Simulation summary

| formula | symmetry | system | theory | remark | result | expt. |
|---|---|---|---|---|---|---|
| monoclinic InSc$_4$N$_5$ | C2/m | +0.8% strain applied along the [001] axis | DFT (PBEsol) | - | strain-induced change in total energy 0.784 meV/atom; uniaxial stress (tension positive) 2.945 GPa | - |
| trigonal ZnAgYP$_2$ | P3m1 | - | DFT (PBEsol) | - | formation energy -0.72 eV per atom | - |
| tetragonal HgSnS$_2$ | P4/mmm | - | DFT (PBE) | doubtful: it includes the strain energy of another functional's geometry | formation energy -0.22 eV per atom | - |
| rhombohedral Sn$_2$Te$_3$Se | R-3m | - | SevenNet-l3i5 (machine-learned potential) | - | G$_{Hill}$ 7.51 GPa; aggregate Young's modulus Y (VRH) 20.02 GPa; elastic modulus C$_{11}$ 35.38 GPa; elastic modulus C$_{12}$ 17.67 GPa; elastic modulus C$_{13}$ 12.34 GPa; elastic modulus C$_{33}$ 27.68 GPa | - |
| tetragonal Zn$_3$MgO$_4$ | I-42m | biaxial ε$_∥$ = -0.75%, (001) plane | DFT (PBE) | - | wavenumber of the lowest-lying optical phonon at the Brillouin zone centre (negative if imaginary) 132.5 1/cm | - |
| Cd3SSeTe | P3m1 | -1.5% biaxial strain in the (0001) plane | r2SCAN meta-GGA | - | a 4.310 angstrom; lattice parameter c 10.88 angstrom; density 5.463 g/cc; nearest-neighbor distance averaged over all atoms 2.623 angstrom; shortest Se–X distance (X in the first shell) 2.654 angstrom; longest Se bond length in the first coordination shell 2.658 angstrom | - |
| B2 GaNi | Pm-3m | biaxial ε$_∥$ = -2%, (110) plane | revTPSS | - | density of states within about 0.2 eV of the Fermi energy 0.408 states/eV per atom; mean Fermi velocity ⟨v$_F$⟩ 7.487 10⁵ m/s; strain-induced change in total energy 10.31 meV/atom; mean in-plane normal stress in the tension-positive convention -7.092 GPa | - |
| Co2Au2In3Al3 | Pm | - | DFT-LDA | doubtful: it includes the strain energy of another functional's geometry | formation energy -0.24 eV per atom | - |
| MoB | I41/amd | -2.4% biaxial strain in the (001) plane | DFT-LDA | - | a 3.016 angstrom; lattice parameter c 17.12 angstrom; density 9.106 g/cc; nearest-neighbor distance averaged over all atoms 2.036 angstrom; shortest B–X distance (X in the first shell) 1.819 angstrom; longest B bond length in the first coordination shell 1.819 angstrom | unstrained MoB (B_g (MoB type), I41/amd): a = 3.103, c = 16.95 Å; unstrained MoB (α, tetragonal, I41/amd): density 8.77 g/cm³ (theoretical density) |
| Ga5AlN5Sb | Cm | - | DFT (PBEsol) | - | atomic volume 14.1 Å^3/atom | - |
| hexagonal GeO$_2$ | - | - | r2SCAN meta-GGA | - | atomic volume 13.6 Å^3/atom | volume 13.54 Å³/atom (298 K, diffraction) |
| SbB2N3 | Cmcm | at 4 GPa | r²SCAN+rVV10 | - | computed bandgap 0.25 eV | - |
| orthorhombic IrTaSi | Pnma | - | DFT (PBEsol) | - | density of states within about 0.4 eV of the Fermi energy 0.316 states/eV per atom | - |
| hexagonal MoWTe$_4$ | P-6m2 | biaxial ε$_∥$ = +1.5%, (0001) plane | rev-vdW-DF2 | - | atomic volume 26.0 Å^3/atom | - |
| rhombohedral Co$_8$WTi$_3$ | R3m | - | DFT (PBE) | doubtful: it includes the strain energy of another functional's geometry | formation energy -0.15 eV per atom | - |
| trigonal NiPtFe | P3m1 | biaxial ε$_∥$ = -1.5%, (0001) plane | r2SCAN meta-GGA | - | net magnetization 1.33 μ_B/atom | - |
| orthorhombic Al$_3$InTi$_4$ | Cmmm | - | PET-OMAD-S (machine-learned potential) | - | G$_{Hill}$ 62.30 GPa; aggregate Young's modulus Y (VRH) 157.0 GPa; ν$_{VRH}$ 0.260; isotropic aggregate V$_P$ 6.269 km s⁻¹; polycrystalline transverse sound velocity 3.569 km s⁻¹; Debye characteristic temperature from elastic data 464.6 K | - |
| monoclinic Al$_3$Cu$_4$ | C2/m | biaxial ε$_∥$ = -1%, (001) plane | DFT (PBEsol) | - | atomic volume 12.7 Å^3/atom | - |
| orthorhombic CoCuRbF$_5$ | Imma | - | PBE+U | - | maximum site-projected spin moment 2.750 μ_B | - |
| orthorhombic PbSr$_2$O$_3$ | Immm | - | DFT (PBE) | - | atomic volume 18.2 Å^3/atom | - |
| hexagonal Ga$_2$TeSe | P-6m2 | - | DFT-LDA | doubtful: the gap is so narrow that the bands may be crossed or inverted | computed bandgap 0.02 eV | GaTe0.5Se0.5 (alloy, monoclinic, C2/m): band gap 1.8 eV (nanostructure, photoluminescence) |
| As2Se3 | - | sheet, -1.2% uniaxial strain along a shortest lattice vector | HSE06+D3(BJ) | - | computed lowest direct bandgap 1.396 eV | - |
| monoclinic GeSiN$_2$O | Cc | biaxial ε$_∥$ = -1.5%, (001) plane | DFT (PBE) | doubtful | reciprocal of the direction-averaged inverse hole effective mass 2.646 mₑ | - |
| GeO | Cmc21 | at 1 GPa | rev-vdW-DF2 | - | longest O bond length in the first coordination shell 1.998 angstrom; change in cell volume -3.538 % | - |